First-principles data

When cubic NiCoAl (space group F-43m) is calculated with PET-OMat-S (machine-learned potential), the volume is 13.6 Å³ per atom.
When cubic ZrOSe (space group P213) is calculated with optB88-vdW, the volume is 16.8 Å³ per atom.
We ran DFT (PBEsol) on tetragonal Mo6PtNi (space group P4/mmm) and found that its volume is 14.6 Å³ per atom.
When trigonal HfMo5CN5 (space group P3m1) is calculated with MACE-MPA-0 (machine-learned potential), the volume is 10.4 Å³ per atom.
When cubic In3GaAs4 (space group P-43m) (-0.8% uniaxial strain parallel to [111]) is calculated with DFT (PBE), the volume is 28.0 Å³ per atom.
We ran MACE-MPA-0 (machine-learned potential) on monoclinic Al4GeO8 (space group C2/m) and found that its volume is 10.2 Å³ per atom.
We ran DFT (PBE) on monoclinic NiIn4AuSn4 (space group C2) and found that its volume is 24.5 Å³ per atom.
In experiments on SiO2 (P63/mmc) at ambient pressure, the volume is 15.23 Å³/atom (diffraction). We ran MACE-MPA-0 (machine-learned potential) on β-tridymite SiO2 (at 6 gigapascals) and found that its volume is 16.6 Å³ per atom.
As measured, unstrained ZnSe (P63mc) has a volume of 22.39 Å³/atom (diffraction). When wurtzite ZnSe (ε_biax = -2.4% in the (10-10) plane) is calculated with PET-OMAD-S (machine-learned potential), the volume is 21.8 Å³ per atom.
When CaIn2Si2 (space group P4mm) (+2% biaxial strain in the (001) plane) is calculated with MACE-MPA-0 (machine-learned potential), the volume is 28.7 Å³ per atom.
When monoclinic Ti3N2O3 (space group Cm) is calculated with PET-OMAD-S (machine-learned potential), the volume is 11.2 Å³ per atom.
When monoclinic YSc2InN4 (space group P2/m) is calculated with PET-MAD-S 1.6+D3(BJ) (machine-learned potential), the volume is 12.4 Å³ per atom.
When hexagonal SrPbP (space group P-6m2) (at 6 gigapascals) is calculated with PET-OMat-S (machine-learned potential), the volume is 26.1 Å³ per atom.
Experimentally, HgS (F-43m) has a volume of 25.05 Å³/atom (diffraction). When β-HgS (space group F-43m) is calculated with DFT (PBEsol), the volume is 25.5 Å³ per atom.
When tetragonal KNi2PBr (space group I4mm) (at 2 gigapascals) is calculated with DFT (PBE), the volume is 19.6 Å³ per atom.
In experiments on In (I4/mmm), the volume is 25.49 Å³/atom (diffraction). When In (space group Im-3m) is calculated with DFT (PBEsol), the volume is 25.9 Å³ per atom.